Calculated properties

BaLaNb2O6 (space group P4/mmm) | optPBE-vdW | computed band gap: 0.00 eV
ordered W0.5Mo0.5Te2 (space group R3m, no. 160) | r²SCAN+rVV10 | unit-cell parameter a: 3.544 Å | cell parameter along the c axis: 42.79 Å | theoretical density: 8.455 g cm⁻³ | average distance from each atom to its closest neighbor: 2.722 Å
β-InSe (space group P63/mmc), +0.5% uniaxial strain along [11-20] | r²SCAN+D3(BJ) | wavenumber of the lowest-lying optical phonon at the Brillouin zone centre (negative if imaginary): 16.65 cm^-1
Cs2LiAlCl6 (space group P-3m1, no. 164) | PBEsol | ΔEf: -1.92 eV atom⁻¹
PbCdSe2 (space group Pmc21) | PET-OMat-S (machine-learned potential) | wavenumber of the lowest-lying optical phonon at the Brillouin zone centre (negative if imaginary): 18.24 cm^-1
Hf2TiN2 (space group R-3m, no. 166), under +3.38% shear between [0001] and [1-100] | r²SCAN+SOC (remark: doubtful: the average over energy may be far from the value at the Fermi level itself, and can even change the other way) | DOS within ~0.2 eV of EF: 0.405 states/eV per atom
YTlSe2 (space group P63/mmc, no. 194) | PBEsol | ΔEf: -1.37 eV atom⁻¹
BaSrPt2O6 (space group Amm2, no. 38), at the lattice parameters of BaCaPt2O6 | r2SCAN (remark: doubtful) | mean electronic dielectric constant ε∞: 7.080 | n∞ (orientational average): 2.661
LuAlO3 (space group R-3c, no. 167), at the lattice parameters of LaAlO3 | PBEsol (remark: without LO-TO splitting) | highest optical phonon frequency at Γ: 660 cm^-1
ordered Mg0.5Hg0.5S (space group Pmmn, no. 59) | PET-OMAD-S (machine-learned potential) | wavenumber of the lowest-lying optical phonon at the Brillouin zone centre (negative if imaginary): 32.16 cm^-1
ZnN6 (space group C2, no. 5), +3% [100] uniaxial strain | PET-MAD-S 1.6 (machine-learned potential) | atomic volume: 14.5 Å^3/atom
HfMo3N4 (space group Pm-3m) | LDA (remark: doubtful: it includes the strain energy of another functional's geometry) | ΔEf: -0.89 eV atom⁻¹
SrLaRu (space group Cmcm, no. 63) | MACE-MPA-0 (machine-learned potential) | bulk modulus B: 33 GPa
Au3Ag2 (space group I4/mmm, no. 139) | PET-OMAD-S (machine-learned potential) | wavenumber of the lowest-lying optical phonon at the Brillouin zone centre (negative if imaginary): 46.31 cm^-1
Ca3LaY3O9 (space group R3) | PBEsol (remark: without LO-TO splitting) | highest optical phonon frequency at Γ: 604 cm^-1
gamma-Si3N4 (space group Fd-3m), +3% uniaxial strain along [111] | PET-OMat-S (machine-learned potential) | lattice thermal conductivity at 300 K, averaged over x, y and z: 73.25 W/mK | lattice contribution to the thermal conductivity normal to the c axis at 300 K: 74.14 W/mK | κph ∥ c at 300 K: 71.45 W/mK | Tr(κL)/3 at 300 K with zero isotopic mass variance: 74.83 W/mK [experimental value: unstrained Si3N4 (P63/m): thermal conductivity 69 W/(m K) (in the basal plane, 300 K); unstrained Si3N4 (phase not stated): thermal conductivity 30 W/(m K) (dense ceramic); unstrained Si3N4 (β, P63/m): thermal conductivity 180 W/(m K) (along c, individual grain in sintered ceramic, thermoreflectance microscopy)]
Sn3TeSe5 (space group R3, no. 146), +1.5% equibiaxial strain in (0001), other strain components zero | HSE06 | computed band gap: 0.93 eV
HfZrTiTe6 (space group P312, no. 149) | r²SCAN+D3(BJ) | theoretical density: 6.770 g cm⁻³ | average distance from each atom to its closest neighbor: 2.817 Å | unit-cell parameter a: 6.783 Å | cell parameter along the c axis: 6.668 Å | average distance from the Te site to its 3 nearest neighbors: 2.850 Å
YSc4AlN6 (space group Pmmm, no. 47) | r2SCAN | ΔEf: -1.91 eV atom⁻¹
TlAgS (space group P-6m2, no. 187) | B3PW91 | computed band gap: 0.85 eV
Zr6MnIn2 (space group P-62m, no. 189) | r2SCAN (remark: without LO-TO splitting) | highest optical phonon frequency at Γ: 228 cm^-1
HfSnPt2Se8 (space group P2/m, no. 10) | r²SCAN+D3(BJ) | atomic volume: 23.7 Å^3/atom
BeMg3Te4 (space group I-42m) | HSE06 | computed direct band gap: 3.234 eV
Cs2Al2As2S (space group C2/m, no. 12) | mBJ | computed band gap: 2.29 eV
SnPb3STeSe2 (space group Pmm2, no. 25), under uniaxial strain of +2% in the [100] direction, other dimensions fixed | PBEsol (remark: without LO-TO splitting) | highest optical phonon frequency at Γ: 174 cm^-1
Ru2Ge (space group Fm-3m, no. 225) | HSEsol | DOS within ~0.2 eV of EF: 0.886 states/eV per atom | average Fermi velocity: 6.760 10⁵ m/s
ZrAgPdAl (space group F-43m) | PBEsol | wavenumber of the lowest-lying optical phonon at the Brillouin zone centre (negative if imaginary): 96.60 cm^-1 | electron-phonon interaction constant lambda: 0.774 | electron mean free path at 300 K: 3.309 nm
Ca2AgAuCu2Si4 (space group C222, no. 21) | HISS+SOC | computed band gap: 0.00 eV
TiZr2N3 (space group P63/mmc) | PBEsol | ρ(300 K): 28.5 μΩ-cm
Cs5HF4 (space group C2/m, no. 12) | r²SCAN-L | ΔEf: -2.25 eV atom⁻¹
NbMoPd (space group P4/nmm, no. 129), +2% equibiaxial strain in (001), other strain components zero | HSE06 (remark: without LO-TO splitting) | highest optical phonon frequency at Γ: 268 cm^-1
4H-SiC, -1% (10-10) biaxial strain | PET-MAD-S 1.6 (machine-learned potential) | atomic volume: 10.2 Å^3/atom [experimental value: unstrained SiC (R3m): volume 10.33 Å³/atom (diffraction)]